{"formula": "MgHg3Ti2Se8 (magnesium mercury titanium selenide)", "sg": "C2", "xc": "PET-OMAD-S+D3(BJ) (machine-learned potential)", "remark": "without LO-TO splitting", "maximum zone-center phonon frequency (no LO-TO splitting) [1/cm]": 359}
{"formula": "hcp metallic rhodium", "sg": "P63/mmc", "case": "at a pressure of 3 GPa", "xc": "PET-OMat-S (machine-learned potential)", "remark": "without LO-TO splitting", "maximum zone-center phonon frequency (no LO-TO splitting) [1/cm]": 243}
{"formula": "zincblende zinc(II) sulfide", "sg": "F-43m", "case": "shear strain of +1.5% between the [110] and [001] directions", "experiment": "unstrained ZnS (F-43m): highest zone-centre phonon 276.9 cm⁻¹ (inelastic neutron scattering at room temperature)", "xc": "WC", "remark": "without LO-TO splitting", "maximum zone-center phonon frequency (no LO-TO splitting) [1/cm]": 291}
{"formula": "ScTaSnAs (scandium tantalum tin arsenide)", "sg": "Pmmn", "xc": "PET-OMAD-S (machine-learned potential)", "remark": "doubtful: it relaxed to a cell whose proportions differ from the given one's by over 8%; without LO-TO splitting", "maximum zone-center phonon frequency (no LO-TO splitting) [1/cm]": 267}